Simulation summary

GFN1-xTB (tight binding) gives TaW7 in Cmmm a min. optical phonon freq. at Γ (imag. as negative) of 41.48 cm⁻¹.

DFT (PBE) predicts that a nanosheet of indium(II) selenide has an E_vac − E_CBM of 4.56 eV.

SevenNet-0 (machine-learned potential) gives Co3NiC2 in Pm (remark: without LO-TO splitting) a highest optical phonon frequency at Γ of 616 cm⁻¹.

Experimentally, unstrained GaAs (P63mc) has a = 3.989, c = 6.564 Å (powder). Experimentally, unstrained GaAs (cubic, F-43m) has a density of 5.31 g/cm³ (298 K). DFT (PBE) predicts that wurtzite gallium monoarsenide in P63mc ((0001) plane strained biaxially by -2.4%) has an a-axis lattice constant of 3.953 Å, a lattice parameter c of 6.730 Å, a ρ_calc of 5.276 g/cm3, a mean distance to the closest neighbouring atom of 2.445 Å, a shortest Ga–X distance (X in the first shell) of 2.445 Å and a maximum distance from Ga to its first-shell neighbors of 2.488 Å.

DFT (PBEsol) gives PtNiGe2 in Pmn21 (uniaxial [010] strain of -3%) a DOS within ~0.2 eV of EF of 0.362 states/eV per atom, an energy relative to the unstrained structure of 5.505 meV per atom and a σ_uniaxial (tensile > 0) of -3.804 GPa.

DFT (PBE) predicts that ordered Al0.5In0.5P0.5As0.5 in R3m ((11-20) plane strained biaxially by +1.6%) has a hole conductivity effective mass (directional harmonic mean) of 0.155 m₀, an energy relative to the unstrained structure of 5.073 meV per atom and a half-trace of the in-plane stress tensor (compression negative) of 2.022 GPa.

r2SCAN meta-GGA predicts that Li3NbS4 in P-43m (remark: without LO-TO splitting) has a highest optical phonon frequency at Γ of 485 cm⁻¹.

DFT (PBEsol) predicts that TiPtSi2 in P21/m ((001) plane strained biaxially by +1.5%) has an a-axis lattice constant of 5.632 Å, a lattice parameter b of 3.755 Å, a lattice parameter c of 5.872 Å, a ρ_calc of 8.002 g/cm3, a mean distance to the closest neighbouring atom of 2.472 Å and a shortest Ti–X distance (X in the first shell) of 2.538 Å.

DFT (PBEsol) predicts that ordered CdS0.75Te0.25 in P3m1 has a cell volume per atom of 27.0 Å^3/atom.

DFT (PBEsol) gives NbRuN2 in P-6 an a-axis lattice constant of 5.113 Å, a lattice parameter c of 5.709 Å, a ρ_calc of 8.556 g/cm3 and a mean distance to the closest neighbouring atom of 2.011 Å.

PET-OMat-S (machine-learned potential) gives HfWTi2O8 in Pmmm ((001) plane strained biaxially by +1.6%) an energy relative to the unstrained structure of 9.569 meV per atom and a half-trace of the in-plane stress tensor (compression negative) of 7.948 GPa.

DFT (PBE) gives Co4IrSi10 in C2/m a cell volume per atom of 13.3 Å^3/atom.

DFT (PBEsol) predicts that AlH3 in R-3c (remark: doubtful) has a hole conductivity effective mass (directional harmonic mean) of 2.982 m₀.

r2SCAN meta-GGA gives Sn3Zn2CdS3Se3 in P31m a ρ_calc of 4.439 g/cm3, a mean distance to the closest neighbouring atom of 2.524 Å, an a-axis lattice constant of 7.006 Å, a lattice parameter c of 8.206 Å and an average distance from the Sn site to its 4 nearest neighbors of 2.907 Å.

DFT (PBEsol) gives LaScAl2O6 in Fm-3m an incompressibility of 212 GPa.

PET-OMAD-S+D3(BJ) (machine-learned potential) gives TiSnS3Se in P3m1 a C44 of 18.54 GPa.